{"formula": "CaZr₂SeO₈", "sg": "#65", "case": "constrained to the CaZr₂TeO₈ lattice", "xc": "DFT-HSE06", "calculated minimum vertical band gap [eV]": 3.143}
{"formula": "KLiO (potassium lithium oxide)", "sg": "#129", "xc": "B3PW91", "calculated minimum vertical band gap [eV]": 5.285}
{"formula": "Y₂S₂BrI", "sg": "#25", "xc": "r²SCAN0", "calculated minimum vertical band gap [eV]": 4.637}
{"formula": "InSnF5", "sg": "Immm", "case": "+0.75% biaxial strain in the (001) plane", "xc": "WC", "calculated minimum vertical band gap [eV]": 3.005}
{"formula": "2H-molybdenum ditelluride", "sg": "#194", "case": "1 GPa", "xc": "DFT-HSE06", "calculated minimum vertical band gap [eV]": 1.440, "lab value": "MoTe2 (P63/mmc) at ambient pressure: smallest direct gap = 1.06 eV (spectroscopic ellipsometry)"}
{"formula": "MgCdZn₃Se₅ (magnesium cadmium zinc selenide)", "sg": "#160", "case": "constrained to the MgCdZn₃S₅ lattice", "xc": "vdW-DF-cx", "calculated minimum vertical band gap [eV]": 1.450}
{"formula": "ordered CdS₀.₅Te₀.₅", "sg": "#31", "case": "2 GPa", "xc": "DFT-HSE06", "calculated minimum vertical band gap [eV]": 1.310}
{"formula": "tetragonal potassium azide", "xc": "DFT-HSE06", "calculated minimum vertical band gap [eV]": 5.565}